Calculated properties

HSE gives the (11-20) surface of ordered Cd0.25Hg0.5Zn0.25S (space group P3m1, No. 156) (10.1 Å thick film) a surface energy per unit area of 0.24 J m-2.

DD-RSH-CAM gives H substituting for O (site 1 of 3) in Sr2MgMoO6 (space group P-1) (1 in 24) (remark: doubtful: the run may have ended in a false, metastable or unconverged electronic or spin state) a computed widest DOS gap near the Fermi level EF of 3.671 eV, a computed energy gap between occupied and unoccupied states of 0.000 eV and a largest local magnetic moment (spin contribution) of 0.279 Bohr magnetons. In the lab, undoped Sr2MgMoO6 (P-1) shows an optical gap of 2.7 eV (at room temperature, from the onset of optical absorption).

GGA-PBEsol predicts that Rh substituting for Al in MnAl (space group Pm-3m, No. 221) (1/16 substitution) has a density of states within about 0.4 eV of the Fermi energy of 1.030 states/eV per atom, a spin polarization P close to the Fermi level of -64.40 % and a largest local magnetic moment (spin contribution) of 1.960 Bohr magnetons.

GGA-PBEsol gives the (0 1 0) surface of RuCo2Ni2Al5 (space group Amm2, No. 38) (8.0 Å thick film) a nearest-neighbor distance averaged over all atoms of 2.441 Å, a slab thickness d between the centres of the outermost atoms of 6.293 Å and a shortest interatomic distance d_min of 2.382 Å.

r²SCAN predicts that the (1 0 1) surface of Ta3WMo2 (space group P4/mmm, No. 123) (6.1 Å thick film) has a density of states within about 0.2 eV of the Fermi energy of 0.781 states/eV per atom.

r²SCAN gives a neutral Ni-site vacancy in NiAlSn (space group F-43m, No. 216) (periodic cell with 24 atoms) a mean outward relaxation of the nearest neighbours around the defect of -0.001 Å and a largest displacement magnitude among host-lattice atoms of 0.109 Å.

GGA-PBEsol gives CdSnO3 (space group P21/m) (remark: without LO-TO splitting) a top zone-centre optical mode of 652 cm^-1.

r²SCAN predicts that the (0 1 0) surface of Rb2CaSn2Se4 (space group C2/m, No. 12) (8.3 Å thick film) has a surface energy per unit area of 0.31 J m-2.

HSE12 gives Ni5Sb2 (space group P-1, No. 2) a density of states within about 0.4 eV of the Fermi energy of 0.376 states/eV per atom.

rVV10 gives a freestanding sheet of BaBi2O4 (space group R-3m, No. 166) (layer count 1) a conduction band minimum below the vacuum level of 1.98 eV.

MACE-MPA-0 (machine-learned potential) gives BaLaO2I (space group I4mm, No. 107) a G_VRH of 12.22 GPa, an E_Hill of 32.91 GPa, a C11 of 86.20 GPa, a C12 of 19.15 GPa, a C13 of 15.16 GPa and a C33 of 57.37 GPa.

GGA-PBEsol predicts that Mg3Nb2O7F (space group Cm, No. 8) (dopants on mutually distant sites) has a cell parameter a of 11.50 Å, a b lattice parameter of 6.187 Å, a unit cell dimension c of 10.20 Å and a closest separation of the F atom pair of 5.293 Å.

WC predicts that AgAu3Al2 (space group Amm2, No. 38) has a density of states within about 0.4 eV of the Fermi energy of 0.229 states/eV per atom.

HSEsol predicts that Ag5InSn (space group C2/c, No. 15) has a density of states within about 0.4 eV of the Fermi energy of 0.225 states/eV per atom.

r²SCAN gives the (0 1 0) surface of Mg6S5Se (space group C2/m, No. 12) (16.6 Å thick film) a conduction band minimum below the vacuum level of 2.96 eV.

r²SCAN gives Sc substituting for V in C15 TaV2 (space group Fd-3m) (1 in 16) a cell parameter a of 7.152 Å, an average distance from the impurity site to the 6 nearest atoms of 2.639 Å and a lattice volume change on a per-atom basis of 2.110 %.

SevenNet-l3i5 (machine-learned potential) predicts that a neutral Cu interstitial in ordered CuIn0.5Ga0.5O2 (space group P-3m1, No. 164) (vs. pure elements, 32 atoms/cell) has a formation energy E_f of 2.07 eV.

PET-OMat-S (machine-learned potential) gives the (1 0 0) surface of ordered Cd0.5Zn0.5S (space group P-4m2, No. 115) (9.8 Å thick film) a surface energy per unit area of 0.36 J m-2.

OFR2 gives a neutral Hf-site vacancy in Hf3Zr3PdSb2 (space group P31m, No. 157) (periodic cell with 27 atoms) a density of states within about 0.4 eV of the Fermi energy of 0.776 states/eV per atom.

GGA-PBEsol predicts that the (100) surface of ScNbO4 (space group C2/m) (12.3 Å film) has a surface energy per unit area of 1.02 J m-2.

AM05 predicts that the (10-10) surface of delafossite AgAlO2 (space group R-3m, No. 166) (5.0 Å thick film) (remark: doubtful: it includes the strain energy of another functional's geometry) has a surface energy per unit area of 1.70 J m-2.

r2SCAN+rVV10 gives melilite-type Sr2MnSi2O7 a largest local magnetic moment (spin contribution) of 4.212 Bohr magnetons.

r²SCAN gives LaF3 (space group P63/m, No. 176) a computed widest DOS gap near the Fermi level EF of 7.325 eV and a computed energy gap between occupied and unoccupied states of 7.325 eV. In the lab, LaF3 (P-3c1) shows a band gap of 11.2 eV (at an unstated temperature).

HSE gives double perovskite Ca2AlNbO6 a cell parameter a of 5.354 Å, a b lattice parameter of 5.416 Å, a unit cell dimension c of 9.287 Å, a mass per unit volume of 4.462 g cm⁻³, a nearest-neighbor distance averaged over all atoms of 2.007 Å and an angle β between the conventional lattice vectors a and c of 125.1 degrees. When Ca2AlNbO6 (P21/c) is measured, a = 5.374, b = 5.414 Å (X-ray powder diffraction, on the paper's own axes).

HSE predicts that ZrTiCu (space group P4/nmm) has a density of states within about 0.4 eV of the Fermi energy of 0.566 states/eV per atom, a G_VRH of 48.58 GPa, an E_Hill of 128.0 GPa, a C11 of 154.8 GPa, a C12 of 107.2 GPa and a C13 of 77.26 GPa.

SevenNet-0 (machine-learned potential) predicts that ordered Hf0.4Zr0.6C (space group C2/m, No. 12) has a G_VRH of 151.9 GPa, an E_Hill of 377.9 GPa, a ν_VRH of 0.244, a polycrystalline longitudinal sound velocity of 7.112 km/s, a polycrystalline shear wave velocity of 4.138 km/s and a Debye characteristic temperature from elastic data of 582.3 K.

r2SCAN+rVV10 predicts that CoCrAs2 (space group Pmn21, No. 31) has a magnetization M of 0.84 μB/atom.

AM05 gives the (11-20) surface of Ru2Ni2Cu3 (space group R3m) (6.4 Å film) (remark: doubtful: the smearing may have much effect on the result) a magnetization M of 0.07 μB/atom.

r²SCAN gives the (0 0 1) surface of LaZnAl (space group C2/m, No. 12) (10.9 Å thick film) a density of states within about 0.2 eV of the Fermi energy of 0.538 states/eV per atom.

GGA-PBEsol gives FrInO2 (space group I-42d) a bulk modulus B0 of 49 GPa.

HSE predicts that the (11-20) surface of Ru (space group R-3m) (6.7 Å film) has a computed band gap of 0.00 eV. In experiments on bulk Ru (hexagonal, P63/mmc), the band gap is 0 eV (a metal, no gap).

GGA-PBEsol gives the (11-20) surface of La6Co2Pd (space group P-31m, No. 162) (10.4 Å thick film) an electron work function of 2.68 eV.